Computed values

1. strontium rhodium tin arsenide (SrRh₆Sn₃As) (P6̄m2), applied [112̄0]–[11̄00] shear of +2.25%: DFT-r2SCAN density of electronic states g(E) within roughly 0.4 eV on either side of the Fermi level 0.425 states/eV per atom, E_strain 1.712 meV per atom, shear stress 1.381 GPa
2. LuPt5 (P6/mmm): PET-OMat-S (machine-learned potential) bulk elastic modulus 186 GPa
3. Al4SiO8 (C2/m), -2.4% biaxial strain in the (001) plane: DFT-r2SCAN computed energy gap 5.9 eV [measured: unstrained Al4SiO8 (mullite, Pbam): band gap 7.7 eV (single crystal, electron energy loss)]
4. GaB₄AsSb₄ (Cm), (001) in-plane biaxial strain of -2.4%: DFT-r2SCAN density of electronic states g(E) within roughly 0.2 eV on either side of the Fermi level 0.046 states/eV per atom, E_strain 15.06 meV per atom, average of the two in-plane principal stresses (tension taken as positive) -5.274 GPa
5. ilmenite-type MgGeO₃ (R3̄), +1% [0001] uniaxial strain, lateral dimensions fixed: rigid-ion Morse (force field) E_strain 0.927 meV per atom, σ (uniaxial, tension positive) 2.943 GPa
6. FeSbO₄ (I4₁md): DFT-PBEsol highest spin magnetic moment among all atomic sites 3.672 μ_B
7. Co8Pt (I4/mmm): DFT-r2SCAN (remark: doubtful: it includes the strain energy of another functional's geometry) formation enthalpy 0.0 eV/atom
8. CsSbF₄ (C2): DFT-r2SCAN computed minimum vertical band gap 4.824 eV
9. Pb₃STe₂ (Immm), (010) in-plane biaxial strain of -1.5%: DFT-HSE06 maximum first-shell bond length around lead 3.215 Å, strain perpendicular to the (010) plane 0.245 %
10. Ga₃SbAs₄ (P3m1), keeping the Ga₃AlAs₄ lattice: SCAN density of electronic states g(E) within roughly 0.2 eV on either side of the Fermi level 0.325 states/eV per atom
11. C₆H₁₂N₂O₈ (P1̄): HSE06+D3 a-axis lattice constant 6.085 Å, lattice parameter b 6.094 Å, unit-cell edge length c 7.391 Å, calculated density 1.623 g cm⁻³, mean distance to the closest neighbouring atom 1.095 Å, minimum first-shell distance around O 0.979 Å [measured: a = 6.149, b = 6.198, c = 7.364 Å (single crystal, 120 K, single-crystal X-ray diffraction, on the paper's own axes)]
12. antifluorite Mg2Ge (Fm-3m): WC (remark: doubtful: the gap is so narrow that the bands may be crossed or inverted) computed energy gap 0.1 eV [measured: band gap 0.57 eV]